formula	symmetry	system	functional	remark	volume [Å3/atom]	expt.
Al2CoCu	I4/mmm	-2% axial strain in the [110] direction	TM	-	11.9	-
Ba5Bi2O2	P4/mmm	-	r²SCAN	-	34.4	-
CsPbBr3	P4/mbm	-1% uniaxial strain along [100]	r²SCAN	-	40.6	unstrained CsPbBr3 (Pnma): volume = 39.66 Å³/atom (293 K, diffraction)
AsB2In4N5	P3m1	-	rev-vdW-DF2	-	13.9	-
Ni3Ti5	Im-3m	-	HSE12s	-	13.9	-
AuKS2	Cmcm	-	r²SCAN	-	31.6	-
FeLa2LiO6	R-3	-1% equibiaxial strain in (11-20)	r²SCAN	not the ground state	11.1	-
Au2NiPd3	P4/mmm	-	EAM (force field)	-	15.0	-
IrMgMnPt	F-43m	-	MACE-MPA-0 (machine-learned potential)	not the ground state	14.8	-
Mg3BN3	P4/mmm	+2% biaxial strain in the (001) plane	HSE06	-	11.0	unstrained Mg3BN3 (P63/mmc): volume = 12.46 Å³/atom (diffraction)
Ba2H3Br	P-3m1	-	SevenNet-0 (machine-learned potential)	-	22.4	volume = 21.56 Å³/atom (diffraction)
Hg3Mg5	Cmmm	-	PBEsol	-	20.5	Hg3Mg5 (P63/mcm): volume = 21.90 Å³/atom (diffraction)
AlInNSb	Pmc2_1	-	PBEsol	-	20.1	-
Ge2SSe5Sn	Cm	-	r2SCAN+D3(BJ)	-	23.6	-
Al5CoTi2	C2/m	-	LDA	-	14.5	-
Hg3Se4Sn	I4/mmm	-	PBEsol	-	23.5	-
ScTaP2	P4/mmm	-	PBEsol	-	16.5	-
Pt6GaGe	I-42m	+0.8% biaxial strain in the (001) plane	PET-OMat-S (machine-learned potential)	-	15.6	-
Ag3CuZn	Cm	-	PBEsol	-	15.1	-
AsO4P	I4_1/a	6 GPa	HSE06	-	9.6	AsO4P (Pnma) at ambient pressure: volume = 12.71 Å³/atom (diffraction)
SrTiN2O8	C2/c	-1.2% biaxial strain in the (100) plane	CHGNet 0.3.0+D3(BJ) (machine-learned potential)	-	11.3	-
C6H9N3S2	P21	-1.5% biaxial strain in the (001) plane	HSE06+D3(BJ)	doubtful: the cell isn't fully relaxed	11.4	-
As2Ga4NP	P-4m2	-	MACE-MPA-0 (machine-learned potential)	-	19.5	-
Hf2Si4TaV	Pmmm	12 GPa	PET-MAD-S 1.6 (machine-learned potential)	-	14.6	-
N5Nb2Ta2V	P-6m2	-3% equibiaxial strain in (0001)	PBEsol	-	9.8	-
Cs2NiRh2S4	Cmcm	-	r²SCAN	-	25.6	-
Ag2Cu3Sn	Amm2	+2.4% axial strain in the [100] direction	PBEsol	-	14.9	-
Zr3AlTe	Cmcm	-	PET-OMAD-S (machine-learned potential)	-	23.7	-
LaNiO3	Imma	-	PET-OMat-S (machine-learned potential)	-	11.7	LaNiO3 (R-3c): volume = 11.30 Å³/atom (diffraction)
Hg2Ge2SeS	Fmm2	-	PBEsol	-	23.8	-
HfTe4Ti	P-1	-	rVV10	-	29.7	-
Al2Ga5N4As3	Imm2	-	r2SCAN+rVV10	-	15.3	-